DFT results

compound & space group & system & functional & V/N [A^3/atom] & lab value \\
\hline
Al2Au & I4/mcm & - & DFT-PBEsol & 17.2 & Al2Au (Fm-3m): volume 18.00 Å³/atom (diffraction) \\
Pt$_3$PdGeSi$_3$ & Pm, no. 6 & - & DFT-PBEsol & 15.1 & - \\
CdZnO2 & Cmmm & - & DFT (LDA) & 14.2 & - \\
beta-Ga2O3 & C2/m & - & DFT-PBE & 11.1 & volume 10.44 Å³/atom (273 K, diffraction) \\
Sn3SiO8 & Cmmm & +2% uniaxial strain along [001] & PW91 & 11.7 & - \\
CdI2-type PtSe$_2$ & - & - & DFT (LDA) & 19.5 & volume 20.18 Å³/atom (diffraction) \\
double perovskite barium iron molybdate & Fm-3m, #225 & - & DFT-PBE & 13.4 & volume 13.13 Å³/atom (diffraction) \\
InScB$_2$S$_6$ & R$\bar{3}$, no. 148 & - & PET-OMat-S+D3(BJ) (machine-learned potential) & 19.0 & - \\
Ag2PbPAs & P4mm & - & DFT-PBEsol & 23.5 & - \\
La$_2$Ag$_3$Cu$_3$Al$_4$ & Amm2, no. 38 & +1.6% uniaxial strain along [010] & DFT-PBE & 19.0 & - \\
HgSe2 & Pa-3 & - & DFT-PBE & 27.0 & - \\
YMn6Sn6 (Y166) & P6/mmm, #191 & - & SevenNet-l3i5 (machine-learned potential) & 17.9 & - \\
LiScAs$_2$O$_7$ & C2, no. 5 & - & DFT-PBE & 13.0 & - \\
AgLaO2 & R-3m & - & PBE+D3 & 16.0 & - \\
Fe$_2$PtPd & Pmmm, no. 47 & - & PET-OMat-S (machine-learned potential) & 13.9 & - \\
PdZnPb2O6 & R3 & - & DFT-PBEsol & 12.6 & - \\
δ-AuSn & P63/mmc & - & DFT-PBE & 23.8 & volume 22.35 Å³/atom (diffraction) \\
Nb & - & - & PET-OMat-S (machine-learned potential) & 18.3 & volume 17.98 Å³/atom (diffraction) \\
Mn$_2$FeCo & Pmm2, no. 25 & +1% uniaxial strain along [001] & MEAM (force field) & 11.8 & - \\
SrTiO$_3$ & Amm2, no. 38 & - & DFT-PBEsol & 12.0 & SrTiO3 (Pm-3m): volume 11.91 Å³/atom (diffraction) \\
ScAlO3 & I4/mcm & - & DFT-PBEsol & 9.3 & ScAlO3 (Pnma): volume 9.30 Å³/atom (283 K, diffraction) \\
YSc$_4$N$_5$ & Immm, no. 71 & - & DFT-PBE & 12.2 & - \\
KLiTa2O6 & R3m & - & SevenNet-0 (machine-learned potential) & 16.4 & - \\
PbAl$_2$GeO$_6$ & P$\bar{3}$m1, no. 164 & - & DFT (LDA) & 11.2 & - \\
GaAl$_2$B$_2$As$_5$ & Imm2, no. 44 & -2% uniaxial strain along [100] & DFT-r2SCAN & 18.7 & - \\
MnFe$_4$Co$_2$ & Fmm2, no. 42 & - & MACE-MPA-0 (machine-learned potential) & 11.6 & - \\
Cd$_6$S$_3$SeTe$_2$ & P3m1, no. 156 & +3% biaxial strain in the (0001) plane & DFT-PBE & 31.0 & - \\
YNbO$_4$ & I$\bar{4}$m2, no. 119 & at 4 GPa & DFT-PBEsol & 14.2 & YNbO4 (C2/c) at ambient pressure: volume 12.22 Å³/atom (diffraction) \\
TiNbN$_2$ & P4/mmm, no. 123 & -2.4% biaxial strain in the (001) plane & WC & 9.7 & - \\
zinc-blende MgSe & F$\bar{4}$3m, no. 216 & - & PET-OMat-S (machine-learned potential) & 27.0 & - \\
IrPdNi2Si2Ge2 & Pm & - & PET-OMat-S (machine-learned potential) & 14.3 & - \\
Li$_2$MnNb$_3$O$_8$ & R3m, no. 160 & - & MACE-MPA-0 (machine-learned potential) & 12.1 & - \\